According to DFT-r2SCAN, RuTeSe [Pbca, No. 61] has an atomic volume of 20.4 Å³ per atom.
According to r2SCAN+rVV10, KSc2AsS2 [P63/mmc] has an atomic volume of 22.0 Å³ per atom.
At the DFT-r2SCAN level, SrAl2C2 [P-3m1] shows an atomic volume of 14.1 Å³ per atom.
According to DFT-r2SCAN, Pd9Zn9Si2 [I4mm, No. 107] has an atomic volume of 14.2 Å³ per atom.
According to r2SCAN+rVV10, CaMgSi2N4 [Pc] has an atomic volume of 11.5 Å³ per atom.
At the r2SCAN+U level, NdAg7Mn7InF48 [P1, No. 1] shows an atomic volume of 13.1 Å³ per atom.
According to DFT-r2SCAN, AgGa2O3(OH) [Pmn21] has an atomic volume of 10.3 Å³ per atom.
At the HSEsol level, NaLi2Ge3SeS5 [P-1] shows an atomic volume of 22.2 Å³ per atom.
According to DFT-r2SCAN, Ti2Pd4Zn [I4/mmm] has an atomic volume of 15.0 Å³ per atom.
According to DFT-r2SCAN, Mg6VMn3Fe5H30 [P1, No. 1] has an atomic volume of 7.1 Å³ per atom.
According to DFT-r2SCAN, Al16P8I13Br11 [P1, No. 1] has an atomic volume of 31.0 Å³ per atom.
According to DFT-r2SCAN, IrPd2Sb2Te [Pnma, No. 62] has an atomic volume of 20.7 Å³ per atom.
At the r2SCAN+U level, CuMg4O5 [C2/m, No. 12] shows an atomic volume of 9.4 Å³ per atom.
At the DFT-r2SCAN level, Mn6In2B [P-3m1, No. 164] shows an atomic volume of 15.0 Å³ per atom.
At the DFT-r2SCAN level, BaLaScOsSiO3 [Pbcm] shows an atomic volume of 17.2 Å³ per atom.
At the DFT-r2SCAN level, TiSiO4 (titanium orthosilicate) [F-43m, No. 216] shows an atomic volume of 20.5 Å³ per atom.
At the r2SCAN+rVV10 level, NaLa2Ti6Bi10 [Fmmm, No. 69] shows an atomic volume of 26.9 Å³ per atom.
At the DFT-r2SCAN level, Hf3N4 (hafnium(IV) nitride) [R-3m, No. 166] shows an atomic volume of 13.5 Å³ per atom. Experiment gives Hf3N4 (I-43d) a volume of 10.75 Å³/atom (diffraction).
At the r2SCAN+rVV10 level, PuB2O6 [C2/c] shows an atomic volume of 12.4 Å³ per atom.
At the r2SCAN+rVV10 level, LiZn2InS4 [I-4, No. 82] shows an atomic volume of 20.7 Å³ per atom.
According to r2SCAN+rVV10, MoZn15 [P-6m2, No. 187] has an atomic volume of 14.0 Å³ per atom.
According to DFT-r2SCAN, L10 PtHg has an atomic volume of 17.6 Å³ per atom. Experimentally, it has a volume of 16.88 Å³/atom (diffraction).
At the DFT-r2SCAN level, Ag2Ir2O7 [Imma, No. 74] shows an atomic volume of 11.7 Å³ per atom.
According to vdW-DF-cx, LaRu2Si [Cmcm, No. 63] has an atomic volume of 18.6 Å³ per atom.
According to r2SCAN+rVV10, TlAgI2 [I4/mcm, No. 140] has an atomic volume of 32.9 Å³ per atom. In experiments on it, the volume is 33.30 Å³/atom (diffraction).
At the DFT-r2SCAN level, PbHf7Zr8O32 [I-42m] shows an atomic volume of 11.3 Å³ per atom.
At the DFT-HSE06 level, SnGe9 [I-4, No. 82] shows an atomic volume of 24.0 Å³ per atom.
At the r2SCAN+rVV10 level, Ba2SnTe4 [Pbam, No. 55] shows an atomic volume of 38.5 Å³ per atom.
According to r2SCAN+rVV10, TlAsO3 [R-3] has an atomic volume of 15.6 Å³ per atom.
At the DFT-r2SCAN level, NbMoNi3Si [P63mc, No. 186] shows an atomic volume of 12.5 Å³ per atom.
According to DFT-r2SCAN, RaTaO3 [Pm-3m, No. 221] has an atomic volume of 14.1 Å³ per atom.
At the r2SCAN+rVV10 level, Hf4AlPb2N2 [P-6m2, No. 187] (spin polarization neglected) shows an atomic volume of 18.7 Å³ per atom.